According to MACE-MPA-0 (machine-learned potential), Ge2InSbTe5 in R3m (remark: doubtful: it includes the strain energy of another functional's geometry) has a formation energy from the elements of -0.17 eV atom⁻¹. At the PET-OMat-S (machine-learned potential) level, CoNiSi4 in R-3m (+3% strain along the [0001] axis, no transverse cell relaxation) shows an E(ε) − E(0) of 7.711 meV/atom and a uniaxial normal stress (compression negative) of 6.062 GPa. According to LDA, Al5CoTaTi in P4/mmm has a formation energy from the elements of -0.25 eV atom⁻¹. At the LDA+SOC level, Si2Ti in Fm-3m shows an electronic DOS g(EF) of 1.216 states/eV per atom and a mean magnitude of the group velocity on the Fermi surface of 3.176 10⁵ m/s. At the r²SCAN level, HLiO in R3m (-4.5% strain along the [0001] axis, no transverse cell relaxation) shows a computed Eg (direct) of 5.767 eV. At the PBE level, AlAs6Ga5 in Cm shows a density of 4.812 g/cc, an average nearest-neighbor distance of 2.484 Å, an a-axis length of 15.08 Å, a lattice constant b of 4.054 Å, a c lattice constant of 9.684 Å and an angle between the a and c axes of the conventional cell of 105.9 °. According to r2SCAN0, CdSiN2 in P3m1 has a computed Eg of 1.34 eV. At the r²SCAN level, Zr2PtNiSi4 in Pm (+2% biaxial strain in the (001) plane, other dimensions held) shows a D(E) averaged from about 0.2 eV below to about 0.2 eV above EF of 0.292 states/eV per atom. According to PBE, a two-dimensional crystal of ordered InSe0.5S0.5 (remark: doubtful) has an electron affinity χ of 4.72 eV. In experiments on SiO2 (P42/mnm), the optical gap is 8.75 eV (single crystal, 290 K, optical absorption threshold). At the SCAN level, fluorite-type SiO2 in Fm-3m shows a computed Eg (direct) of 2.556 eV. According to BLYP, As4CZr4 in I4/mmm has a computed Eg of 0.00 eV. According to PBE, Ni2GaAs in Pmn21 has an average volume per atom of 13.8 A^3/atom.